## AuIF6 (space group Fm-3m)
vdW-DF3-opt2 results
volume: 21.7 A^3/atom

## monoclinic Y2CrMoCSi2 (space group Cm, No. 8)
DFT-HSE06 results
volume: 16.5 A^3/atom

## rhombohedral In4Al3NAs6 (space group R3m, No. 160)
GAM results
volume: 25.7 A^3/atom

## tetragonal Co7Ir (space group P4/mmm, No. 123)
DFT-HSE06 results
remark: doubtful: the cell isn't fully relaxed
volume: 12.2 A^3/atom

## tetragonal Co5Pd (space group P4/mmm, No. 123), +1.5% biaxial strain in the (110) plane
EAM (force field) results
volume: 12.0 A^3/atom

## K2PdH3Cl (space group Amm2)
DFT-HSE06 results
volume: 20.0 A^3/atom

## InCu3Se2 (space group C2/m)
DFT-PBEsol results
volume: 18.4 A^3/atom

## C8H8OS2 (space group P-1), +1% biaxial strain in the (001) plane
HSE06+D3(BJ) results
volume: 10.5 A^3/atom
measured: unstrained C8H8OS2 (P-1): volume = 10.56 Å³/atom (123 K, diffraction)